orthorhombic silicon dioxide (SiO$_2$) in Ima2, #46, ε_[100] = +0.75%, uniaxial
functional: DFT (PBEsol)
theoretical energy gap: 5.70 eV
observed: unstrained SiO2 (phase not stated): band gap 9.0 eV (300 K)

hexagonal Fe$_9$Ni$_3$C$_5$ in P$\bar{6}$2m, #189
functional: DFT (PBE)
length of lattice vector a: 8.271 Å
c-axis length: 2.619 Å

orthorhombic Pt$_2$NiAg$_2$Cu$_7$ in Pmm2, #25
functional: DFT (PBE)
remark: doubtful: it includes the strain energy of another functional's geometry
heat of formation: 0.03 eV/atom

monoclinic In$_2$GaAsSb$_2$ in C2/m, #12, 50% unlike-species pairs, C2 ordering
functional: DFT (PBEsol)
heat of formation: 0.00 eV/atom

tetragonal Sr$_2$TiSnO$_6$ in I4/m, #87
functional: SevenNet-0 (machine-learned potential)
heat of formation: -2.72 eV/atom

monoclinic Pb$_3$Zr$_2$TiO$_9$ in Pm, #6
functional: MACE-MPA-0+D3(BJ) (machine-learned potential)
heat of formation: -2.59 eV/atom

MgZnSSe in P3m1, +3% biaxial strain in the (0001) plane, other dimensions held
functional: r2SCAN meta-GGA
theoretical E$_g$^dir: 2.155 eV

orthorhombic LiH$_2$OBr in Cmcm, #63
functional: PET-OMat-S (machine-learned potential)
volume per atom: 12.9 Å³/atom
observed: volume 12.80 Å³/atom (diffraction)